Simulation summary

compound, space group, system, observed, theory, remark, result
CaTa2O6, P4/mmm, -, CaTa2O6 (Pnma): volume = 12.41 Å³/atom (diffraction), SOGGA, -, volume 13 Å³/atom
PdNiAuIn, "Pmmm, no. 47", (001) plane strained biaxially by -3%, -, HSE03, -, lowest optical phonon at the zone centre (negative if imaginary) 88.79 cm⁻¹
CdTl4Sb4Se, "R3m, no. 160", -, -, DFT-PBEsol, without LO-TO splitting, highest zone-center phonon frequency 156 cm-1
ZrMo3Se2Te6, "P3m1, no. 156", -, -, DFT-HSE06, doubtful: it includes the strain energy of another functional's geometry, formation energy -0.5 eV/atom
Y5B, "R-3m, no. 166", -, -, DFT (LDA), "doubtful: the average over energy may be far from the value at the Fermi level itself, and can even change the other way", density of states within about 0.2 eV of the Fermi level 1.351 states/eV per atom
Hf2ZnN, "C2/m, no. 12", -, -, DFT-PBEsol, -, volume 15 Å³/atom
CaHgI2, "R-3m, no. 166", (11-20) plane strained biaxially by +4.5%, -, AM05, -, calculated band gap 3.4 eV
Pt2Al, "Fm-3m, no. 225", -, -, DFT-r2SCAN, -, volume 16 Å³/atom
BaLaRh2Ge2, "P4mm, no. 99", -, -, DFT-r2SCAN, -, density 7.129 g/cm³; mean distance to the nearest neighbour 2.734 Å; lattice constant a 4.228 Å; lattice constant c 8.174 Å; mean distance from the Rh site to its 4 nearest neighbours 2.509 Å
CsAuF6, R-3m, -, -, DFT-HSE06, -, volume 20 Å³/atom
AlSnSe2, "I4/mcm, no. 140", -, -, TM, -, calculated band gap 0.0 eV
CuAl6Si2, "P-62m, no. 189", -, -, MS-B86bl, -, formation energy 0.0 eV/atom
ZrTa5Al3C3, "Cm, no. 8", -, -, HSE03, -, volume 15 Å³/atom
Ca2Zn3SSe4, "R3m, no. 160", -, -, DFT-r2SCAN, -, mean electron effective mass 0.19 m_e
YAgS2, "P2/m, no. 10", -, -, DFT-r2SCAN, without LO-TO splitting, highest zone-center phonon frequency 318 cm-1
SnGeSTe, "R3m, no. 160", -, -, DFT-HSE06, "doubtful: the k-points may have missed a band edge, or a crossing of bands", calculated band gap 0.4 eV